We ran SG4 on D022 Ni3V and found that its average volume per atom is 11 Å³ per atom. In the lab, Ni3V (I4/mmm) shows a volume of 11.31 Å³/atom (diffraction). When ordered WSe1.5Te0.5 in P3m1 (+3% biaxial strain in the (0001) plane) is calculated with LDA, the E_strain is 24.09 meV atom⁻¹ and the mean in-plane stress σ∥ (positive = tensile) is 5.998 GPa. We ran HSE06 on gadolinium pyrosilicate in C2/m (at 5 GPa) (remark: without LO-TO splitting) and found that its highest Γ-point phonon frequency is 1091 1/cm. When Zn3Hf in Pm-3m is calculated with LDA, the density of electronic states g(E) within roughly 0.2 eV on either side of the Fermi level is 0.581 states/eV per atom, the ⟨vF⟩ is 4.924 10⁵ m/s, the isotropic shear modulus μ (Hill approximation) is 53.61 GPa, the Young's modulus (Voigt–Reuss–Hill average) is 140.9 GPa, the C11 is 161.4 GPa and the C12 is 109.2 GPa. We ran PBEsol on Ni2Ta5 in I4/mmm (on the lattice of Ta5Pd2) (remark: without LO-TO splitting) and found that its highest Γ-point phonon frequency is 190 1/cm. When PdLaAs2 in R-3m is calculated with r2SCAN (remark: doubtful: it relaxed to a cell whose proportions differ from the given one's by over 8%), the ΔEf is -0.9 eV atom⁻¹. We ran vdW-DF-cx on ordered CaAuP0.5Sb0.5 in P3m1 (at 1 GPa) and found that its density of electronic states g(E) within roughly 0.2 eV on either side of the Fermi level is 0.169 states/eV per atom. We ran PBEsol on Sc2Mg3 in R-3m and found that its lowest zone-center optical phonon frequency (negative if imaginary) is 62.12 1/cm. We ran PET-OMat-S+D3(BJ) (machine-learned potential) on vanadium(V) oxide in P-1 (-2% uniaxial strain along [100]) and found that its lowest zone-center optical phonon frequency (negative if imaginary) is 78.35 1/cm. When In2VF4 in I4/mmm is calculated with r2SCAN (remark: without LO-TO splitting), the highest Γ-point phonon frequency is 516 1/cm. When InTlNa2Cl4 in P2/m is calculated with PBEsol, the low-frequency dielectric constant is 15. When AlB5N6 in P3m1 is calculated with GFN1-xTB (tight binding), the average volume per atom is 7 Å³ per atom. We ran r2SCAN on Hf2Ge in I4/mcm (+1% uniaxial strain along [110], other dimensions held) and found that its average distance from each atom to its closest neighbor is 2.771 Å, its shortest Hf–neighbor distance in the first coordination shell is 2.830 Å and its maximum distance from Hf to its first-shell neighbors is 3.571 Å. We ran r2SCAN on Li2HfI6 in R-3 and found that its me* is 1.58 mₑ. We ran PBEsol on ordered TaTiGe0.5Si0.5 in P4mm and found that its density of electronic states g(E) within roughly 0.2 eV on either side of the Fermi level is 0.562 states/eV per atom, its isotropic shear modulus μ (Hill approximation) is 80.92 GPa, its Young's modulus (Voigt–Reuss–Hill average) is 211.7 GPa, its C11 is 244.8 GPa, its C12 is 185.4 GPa and its C13 is 108.2 GPa. We ran r2SCAN on Sn2AsI in R-3m (on the lattice of Pb2AsI) and found that its lowest zone-center optical phonon frequency (negative if imaginary) is -38.71 1/cm. When SnY2C in R-3m is calculated with r2SCAN+SOC, the density of electronic states g(E) within roughly 0.2 eV on either side of the Fermi level is 0.280 states/eV per atom and the ⟨vF⟩ is 6.471 10⁵ m/s. When SnMgPb3Te5 in R3m is calculated with PET-OMat-S (machine-learned potential), the average volume per atom is 33 Å³ per atom. When Co2LaSi in R-3m is calculated with r2SCAN, the density of electronic states g(E) within roughly 0.2 eV on either side of the Fermi level is 0.832 states/eV per atom and the ⟨vF⟩ is 2.620 10⁵ m/s. We ran r2SCAN on In4As2NP in Cm (at 1 GPa) (remark: without LO-TO splitting) and found that its highest Γ-point phonon frequency is 466 1/cm. When AuHf4GeC2 in P-6m2 is calculated with PBEsol, the ΔEf is -0.8 eV atom⁻¹. We ran PET-MAD-S 1.6+D3(BJ) (machine-learned potential) on ordered BaTe0.75S0.25 in Pm-3m and found that its average volume per atom is 40 Å³ per atom. When SrY2F8 in C2/m is calculated with HSE06+BSE, the ground-state direct-exciton binding energy is 1.690 eV, the energy of the first bright exciton is 7.795 eV and the n at 589 nm including e–h interaction is 1.634. When WTi2 in I4/mmm (-3% biaxial strain in the (001) plane) is calculated with SevenNet-0 (machine-learned potential) (remark: without LO-TO splitting), the highest Γ-point phonon frequency is 252 1/cm. We ran PBEsol on ThSiSe in I4/mmm (+3% shear strain between [110] and [001]) and found that its average distance from each atom to its closest neighbor is 2.897 Å, its shortest Si–neighbor distance in the first coordination shell is 2.797 Å and its maximum distance from Si to its first-shell neighbors is 3.057 Å. We ran r2SCAN on Zn3Mg3S2Te3Se in Cm and found that its me* is 0.20 mₑ. We ran optPBE-vdW on InSc2YN4 in Pmm2 (-1% biaxial strain in the (010) plane) and found that its theoretical smallest direct gap is 0.821 eV. When Pt2Rh3Ca2B4 in Fmmm is calculated with BEEF-vdW, the ΔEf is -0.5 eV atom⁻¹. When RuCaSrBaO6 in I-4 is calculated with SevenNet-l3i5 (machine-learned potential), the ΔEf is -2.2 eV atom⁻¹. We ran r2SCAN on GaIn4N3As2 in R3m (remark: without LO-TO splitting) and found that its highest Γ-point phonon frequency is 539 1/cm. We ran HSE06 on Zn6CdS7 in R3m and found that its theoretical energy gap is 2.7 eV. When HgNa2SiS4 in I-42m is calculated with HSE06, the ΔEf is -0.9 eV atom⁻¹.